First-principles data

tetragonal scheelite NaO₄I, biaxially strained by -3% in the (001) plane / optB88-vdW / volume 14.0 Å^3/atom; vs measured: unstrained NaO4I (I41/a): volume = 14.18 Å³/atom (diffraction)
AgBiAsI (space group Pm), under 1.5 GPa / PET-OMat-S (machine-learned potential) / volume 27.8 Å^3/atom
Li₇Au₂N₃ (space group R3̄m) / MACE-MPA-0+D3(BJ) (machine-learned potential) / volume 11.2 Å^3/atom
Pb₂BiTaO₆ (space group R3̄) / PBE / volume 15.5 Å^3/atom
Fe2ZrO5 (space group Cmcm) / PBE+U / volume 12.8 Å^3/atom
rutile TiO₂ / Buckingham (force field) / volume 10.1 Å^3/atom; vs measured: volume = 10.41 Å³/atom (diffraction)
BVO4 (space group I-4), at 2 GPa / PBE / volume 13.7 Å^3/atom
In₃BN₄ (space group Pm) / PET-OMAD-S (machine-learned potential) / volume 12.8 Å^3/atom